Calculated properties

At the GGA-PBEsol level, FeCoB in Fmmm shows a total magnetic moment per atom of 0.92 μB/atom.
At the LAK level, N-site C (site 2 of 8) in GeN₈Si₂Sn₃ in Pm (C doping level: 12.5%) (remark: doubtful) shows a net spin magnetisation per cell of 0.111 Bohr magnetons and a maximum spin magnetic moment on a single atom of 0.058 Bohr magnetons.
According to PBE+D3(BJ), romarchite (stannous oxide) has a volume per atom of 17.5 Å³ per atom. Experimentally, SnO (P4/nmm) has a volume of 18.13 Å³/atom (296 K, diffraction).
According to PBE+D3(BJ), a 2D sheet of HfSSe in P2/m (4 layers thick) has an energy of cleavage of 0.43 J m-2.
According to GGA-PBEsol, a neutral Cl monovacancy in rock-salt caesium chloride (simulation box of 32 atoms) has a computed maximum bandgap in the neighbourhood of the Fermi energy of 4.123 eV and a computed energy gap between occupied and unoccupied states of 0.133 eV. Measurements on undoped CsCl (CsCl type, Pm-3m) find a band gap of 8.3 eV (mostly low-temperature values).
According to SCAN, the Al₂InSb₃ (112̄0) surface in P3m1 (8.9 Å thick) (remark: doubtful: it includes the strain energy of another functional's geometry) has a surface energy per unit area of 0.57 J m-2.
At the GGA-PBEsol level, the (111) surface of molybdenum (Mo) (4.5 Å thick) (remark: doubtful) shows a WF of 3.97 eV. When the (111) surface of Mo (Im-3m) is measured, the work function is 4.55 eV (bcc, single crystal, (111) face).
According to HSEsol, a 2D sheet of AsBrZr in P3m1 (3 layers thick) has a computed lowest direct band-gap energy E_dir of 0.707 eV.
At the MS2 level, O-site H in CaO₄Pd₃ in Pm3̄n (1 in every 16 substituted) shows a DOS within ~0.4 eV of E_F of 0.222 states/eV per atom.
According to GGA-PBEsol, the IrRu (112̄0) surface in P6̄m2 (8.1 Å thick) has a nearest-neighbor distance averaged over all atoms of 2.567 Å, a geometric slab thickness excluding atomic radii of 6.517 Å and a shortest interatomic contact of 2.566 Å.
At the DFT-LDA level, a (100) thin film of tricopper silicide (Cu₃Si) (film thickness ~7 Å) shows a DOS within ~0.2 eV of E_F of 0.250 states/eV per atom.
According to LAK, C-site N (site 2 of 4) in C₄NbSi₃ in P3m1 (1 in every 16 substituted) has a DOS within ~0.4 eV of E_F of 0.181 states/eV per atom.